DFT results

## LaH (P63/mmc)
r²SCAN results
phonon-limited in-plane resistivity ρab at 300 K: 51.86 μΩ-cm
phonon-induced electrical resistivity in the c direction at 300 K: 44.60 μΩ-cm
electron mean free path λ (300 K): 4.439 nm

## rock-salt LaTe (Fm-3m), -4.5% biaxial strain in the (111) plane
r²SCAN results
phonon-limited in-plane resistivity ρab at 300 K: 23.39 μΩ-cm
phonon-induced electrical resistivity in the c direction at 300 K: 23.56 μΩ-cm
electron-phonon coupling parameter: 0.377
electron mean free path λ (300 K): 6.585 nm
experimental value: unstrained LaTe (NaCl type, Fm-3m): resistivity = 50 μΩ cm

## B32 LiAl, uniaxially strained by +1.5% along [111]
r²SCAN results
phonon-limited in-plane resistivity ρab at 300 K: 40.43 μΩ-cm
phonon-induced electrical resistivity in the c direction at 300 K: 32.74 μΩ-cm
electron-phonon coupling parameter: 0.227
electron mean free path λ (300 K): 15.99 nm
experimental value: unstrained LiAl (Fd-3m): resistivity = 27 μΩ cm (295 K); unstrained LiAl (NaTl type, Fd-3m): resistivity = 10 μΩ cm (approximate value)

## NaCl-type SnAs, uniaxially strained by +1% along [001]
r²SCAN results
phonon-limited in-plane resistivity ρab at 300 K: 9.582 μΩ-cm
phonon-induced electrical resistivity in the c direction at 300 K: 11.42 μΩ-cm
electron-phonon coupling parameter: 0.588
electron mean free path λ (300 K): 9.686 nm
experimental value: unstrained SnAs (Fm-3m): resistivity = 50 μΩ cm (298 K), electron–phonon coupling constant = 0.62 (by McMillan's formula, from transport and heat capacity measurements)

## AlB2-type NbB2, uniaxially strained by +1% along [0001]
PBEsol results
remark: doubtful
phonon-limited in-plane resistivity ρab at 300 K: 8.781 μΩ-cm
phonon-induced electrical resistivity in the c direction at 300 K: 8.938 μΩ-cm
electron-phonon coupling parameter: 0.702
experimental value: unstrained NbB2 (P6/mmm): resistivity = 12 μΩ cm (298 K, probably sintered sample), resistivity = 32 μΩ cm (300 K), electron–phonon coupling constant = 0.36 (polycrystal, by McMillan's formula, McMillan formula from calorimetric Tc and Debye temperature)

## Al (Fm-3m, No. 225), +0.75% biaxial strain parallel to (001)
PBEsol results
remark: doubtful: the k-mesh, or the interpolation on it, may be too coarse
phonon-limited in-plane resistivity ρab at 300 K: 2.440 μΩ-cm
phonon-induced electrical resistivity in the c direction at 300 K: 2.461 μΩ-cm
electron-phonon coupling parameter: 0.427
electron mean free path λ (300 K): 21.91 nm
experimental value: unstrained Al (Fm-3m): resistivity = 2.655 μΩ cm (293 K, 99.99+% pure), resistivity = 2.82 μΩ cm (bulk), electron–phonon coupling constant = 0.38 (by McMillan's formula, inverted McMillan formula from Tc and the Debye temperature)

## Nb2AlC MAX phase, same cell size and shape as Nb2GaC
PBEsol results
phonon-limited in-plane resistivity ρab at 300 K: 11.56 μΩ-cm
phonon-induced electrical resistivity in the c direction at 300 K: 56.90 μΩ-cm
electron-phonon coupling parameter: 0.314
electron mean free path λ (300 K): 9.636 nm
experimental value: unstrained Nb2AlC (211 MAX phase, P63/mmc): resistivity = 39 μΩ cm (300 K); unstrained Nb2AlC (P63/mmc): resistivity = 29 μΩ cm (300 K)

## white tin (Sn), at 2 GPa
PBEsol results
phonon-limited in-plane resistivity ρab at 300 K: 7.373 μΩ-cm
phonon-induced electrical resistivity in the c direction at 300 K: 11.61 μΩ-cm
electron-phonon coupling parameter: 0.690
electron mean free path λ (300 K): 10.62 nm
experimental value: Sn (I41/amd) at ambient pressure: resistivity = 13.1 μΩ cm (single crystal, along c, at normal temperature), electron–phonon coupling constant = 0.71 (point-contact (transport-like) lambda, free-electron model, point-contact spectroscopy); Sn (tetragonal, I41/amd) at ambient pressure: resistivity = 9.9 μΩ cm (single crystal, in the basal plane, 293 K)

## NbSiAs (P4/nmm, No. 129), +2% (001) biaxial strain, out-of-plane dimension fixed
PBEsol results
remark: doubtful
phonon-limited in-plane resistivity ρab at 300 K: 46.51 μΩ-cm
phonon-induced electrical resistivity in the c direction at 300 K: 53.97 μΩ-cm
electron-phonon coupling parameter: 0.178
electron mean free path λ (300 K): 10.68 nm
experimental value: unstrained NbSiAs (P4/nmm): resistivity = 410 μΩ cm (300 K)

## TaGa3 (I4/mmm), +2.4% biaxial strain in the (001) plane, other dimensions held
PBEsol results
phonon-limited in-plane resistivity ρab at 300 K: 38.18 μΩ-cm
phonon-induced electrical resistivity in the c direction at 300 K: 44.00 μΩ-cm
electron-phonon coupling parameter: 0.263
electron mean free path λ (300 K): 10.52 nm

## HfTaCN (P3m1, No. 156)
PBEsol results
phonon-limited in-plane resistivity ρab at 300 K: 32.31 μΩ-cm
phonon-induced electrical resistivity in the c direction at 300 K: 14.63 μΩ-cm
electron-phonon coupling parameter: 0.350
electron mean free path λ (300 K): 10.40 nm

## Ti2CN (P4/mmm, No. 123)
r²SCAN results
phonon-limited in-plane resistivity ρab at 300 K: 16.54 μΩ-cm
phonon-induced electrical resistivity in the c direction at 300 K: 14.20 μΩ-cm
electron-phonon coupling parameter: 0.490
electron mean free path λ (300 K): 6.600 nm

## VNb3N4 (P-6m2, No. 187)
PBEsol results
remark: doubtful
phonon-limited in-plane resistivity ρab at 300 K: 27.91 μΩ-cm
phonon-induced electrical resistivity in the c direction at 300 K: 47.42 μΩ-cm
electron-phonon coupling parameter: 0.109
electron mean free path λ (300 K): 17.19 nm

## HfNb3N4 (P-6m2), on the lattice of HfZr3N4
PBEsol results
remark: doubtful
phonon-limited in-plane resistivity ρab at 300 K: 52.03 μΩ-cm
phonon-induced electrical resistivity in the c direction at 300 K: 221.5 μΩ-cm
electron-phonon coupling parameter: 0.679
electron mean free path λ (300 K): 3.465 nm

## TaTiC2 (P4/nmm, No. 129), 2/2 SL
PBEsol results
phonon-limited in-plane resistivity ρab at 300 K: 13.15 μΩ-cm
phonon-induced electrical resistivity in the c direction at 300 K: 29.18 μΩ-cm
electron-phonon coupling parameter: 0.400
electron mean free path λ (300 K): 8.069 nm

## RhCuAl2 (P3m1, No. 156), same cell size and shape as AgCuAl2
PBEsol results
phonon-limited in-plane resistivity ρab at 300 K: 16.44 μΩ-cm
phonon-induced electrical resistivity in the c direction at 300 K: 15.78 μΩ-cm
electron-phonon coupling parameter: 0.591
electron mean free path λ (300 K): 6.493 nm

## AlB2-type ScB2
PBEsol results
phonon-limited in-plane resistivity ρab at 300 K: 7.457 μΩ-cm
phonon-induced electrical resistivity in the c direction at 300 K: 8.711 μΩ-cm
electron-phonon coupling parameter: 0.303
electron mean free path λ (300 K): 13.80 nm
experimental value: resistivity = 55 μΩ cm, resistivity = 15 μΩ cm (295 K)

## HfRh3 (Pm-3m, No. 221), -1.2% biaxial strain parallel to (001)
PBEsol results
phonon-limited in-plane resistivity ρab at 300 K: 10.47 μΩ-cm
phonon-induced electrical resistivity in the c direction at 300 K: 10.93 μΩ-cm
electron-phonon coupling parameter: 0.352
electron mean free path λ (300 K): 8.213 nm

## hexagonal ReB2, at 4 GPa
r²SCAN results
phonon-limited in-plane resistivity ρab at 300 K: 12.10 μΩ-cm
phonon-induced electrical resistivity in the c direction at 300 K: 2.834 μΩ-cm
electron-phonon coupling parameter: 0.227
electron mean free path λ (300 K): 18.37 nm

## Pd2CuAu (P3m1, No. 156), same cell size and shape as Pd2CuIn
PBEsol results
phonon-limited in-plane resistivity ρab at 300 K: 11.34 μΩ-cm
phonon-induced electrical resistivity in the c direction at 300 K: 14.73 μΩ-cm
electron-phonon coupling parameter: 0.219
electron mean free path λ (300 K): 11.28 nm

## Pt2Al3 (P-3m1, No. 164), at 10 GPa
PBEsol results
phonon-limited in-plane resistivity ρab at 300 K: 4.586 μΩ-cm
phonon-induced electrical resistivity in the c direction at 300 K: 7.980 μΩ-cm
electron-phonon coupling parameter: 0.154
electron mean free path λ (300 K): 33.24 nm

## InTe (Fm-3m, No. 225), -1% biaxial strain parallel to (111)
PBEsol results
phonon-limited in-plane resistivity ρab at 300 K: 17.61 μΩ-cm
phonon-induced electrical resistivity in the c direction at 300 K: 16.82 μΩ-cm
electron-phonon coupling parameter: 0.619
electron mean free path λ (300 K): 6.878 nm
experimental value: unstrained InTe (cubic rocksalt, Fm-3m): electron–phonon coupling constant = 0.63 (by McMillan's formula, specific heat with McMillan formula)

## ScAu2 (I4/mmm, No. 139)
PBEsol results
phonon-limited in-plane resistivity ρab at 300 K: 9.100 μΩ-cm
phonon-induced electrical resistivity in the c direction at 300 K: 10.86 μΩ-cm
electron-phonon coupling parameter: 0.161
electron mean free path λ (300 K): 17.27 nm

## V3MoAl2N2 (P3m1, No. 156)
PBEsol results
phonon-limited in-plane resistivity ρab at 300 K: 34.35 μΩ-cm
phonon-induced electrical resistivity in the c direction at 300 K: 107.3 μΩ-cm
electron-phonon coupling parameter: 0.542
electron mean free path λ (300 K): 3.219 nm

## AlTiCN (R3m, No. 160)
PBEsol results
remark: doubtful
phonon-limited in-plane resistivity ρab at 300 K: 104.9 μΩ-cm
phonon-induced electrical resistivity in the c direction at 300 K: 72.76 μΩ-cm
electron-phonon coupling parameter: 0.300
electron mean free path λ (300 K): 8.447 nm

## Cu3Sn (P6_3/mmc, No. 194), same cell size and shape as Ni3Sn
PBEsol results
phonon-limited in-plane resistivity ρab at 300 K: 4.502 μΩ-cm
phonon-induced electrical resistivity in the c direction at 300 K: 3.860 μΩ-cm
electron-phonon coupling parameter: 0.203
electron mean free path λ (300 K): 21.58 nm
experimental value: unstrained Cu3Sn (Cmcm): resistivity = 8.93 μΩ cm (polycrystal, 295 K, van der Pauw); unstrained Cu3Sn (phase not stated): resistivity = 8.9 μΩ cm

## AgRu3 (I4/mmm, No. 139)
r²SCAN results
phonon-limited in-plane resistivity ρab at 300 K: 23.43 μΩ-cm
phonon-induced electrical resistivity in the c direction at 300 K: 70.22 μΩ-cm
electron-phonon coupling parameter: 1.038
electron mean free path λ (300 K): 2.322 nm

## Cu2Al3 (P-3m1, No. 164)
PBEsol results
phonon-limited in-plane resistivity ρab at 300 K: 6.886 μΩ-cm
phonon-induced electrical resistivity in the c direction at 300 K: 8.661 μΩ-cm
electron-phonon coupling parameter: 0.244
electron mean free path λ (300 K): 19.52 nm

## ZrHfC2 (P4/mmm, No. 123), same cell size and shape as ZrTaC2
PBEsol results
phonon-limited in-plane resistivity ρab at 300 K: 12.05 μΩ-cm
phonon-induced electrical resistivity in the c direction at 300 K: 11.79 μΩ-cm
electron-phonon coupling parameter: 0.151
electron mean free path λ (300 K): 28.50 nm

## fcc Cu, -1.5% biaxial strain parallel to (001)
r²SCAN results
phonon-limited in-plane resistivity ρab at 300 K: 1.671 μΩ-cm
phonon-induced electrical resistivity in the c direction at 300 K: 1.662 μΩ-cm
electron-phonon coupling parameter: 0.124
electron mean free path λ (300 K): 40.47 nm
experimental value: unstrained Cu (Fm-3m): resistivity = 1.72 μΩ cm (OFHC copper), electron–phonon coupling constant = 0.08 (femtosecond pump-probe reflectivity); unstrained Cu (fcc, Fm-3m): resistivity = 1.68 μΩ cm (273 K)

## body-centered tetragonal In, at 1 GPa
r²SCAN results
phonon-limited in-plane resistivity ρab at 300 K: 8.828 μΩ-cm
phonon-induced electrical resistivity in the c direction at 300 K: 9.262 μΩ-cm
electron-phonon coupling parameter: 1.092
electron mean free path λ (300 K): 8.319 nm
experimental value: In (I4/mmm) at ambient pressure: resistivity = 8.33 μΩ cm (in the basal plane, 298 K), electron–phonon coupling constant = 0.8; In (tetragonal, I4/mmm) at ambient pressure: resistivity = 8 μΩ cm (single crystal, along c, 298 K)

## NiAs-type NiSb
PBEsol results
phonon-limited in-plane resistivity ρab at 300 K: 8.203 μΩ-cm
phonon-induced electrical resistivity in the c direction at 300 K: 10.54 μΩ-cm
electron-phonon coupling parameter: 0.293
electron mean free path λ (300 K): 11.89 nm